{"compound": "ordered Mg₀.₂₅Zn₀.₇₅O", "space_group": "#12", "expt.": "Mg0.25Zn0.75O (alloy, P63mc): band gap 3.83 eV (film, optical absorption)", "method": "B3LYP", "computed direct band gap [eV]": 4.193}
{"compound": "MoTe2", "system": "sheet", "method": "PBEsol", "computed direct band gap [eV]": 1.179}
{"compound": "tin dioxide", "space_group": "#194", "expt.": "SnO2 (rutile, P42/mnm): band gap 3.5 eV", "method": "HSE06@PBE", "computed direct band gap [eV]": 3.501}
{"compound": "ZrSi₃O₈", "space_group": "#115", "system": "-1.5% biaxial strain in the (001) plane", "method": "PBEsol", "computed direct band gap [eV]": 4.674}
{"compound": "ordered MoSe₁.₂₅S₀.₇₅", "space_group": "#8", "system": "+1% uniaxial strain along [010]", "method": "HSE06@PBE", "computed direct band gap [eV]": 1.889}
{"compound": "In₂GaAlS₆ (indium gallium aluminum sulfide)", "space_group": "#187", "system": "at 0.5 GPa", "method": "LAK", "computed direct band gap [eV]": 1.217}
{"compound": "TiGeO4", "space_group": "Cmmm", "method": "B3LYP", "computed direct band gap [eV]": 3.084}
{"compound": "Tl3AsS3", "space_group": "R3m", "system": "+2% biaxial strain in the (11-20) plane", "method": "GW (G0W0 from PBE)", "computed direct band gap [eV]": 1.459}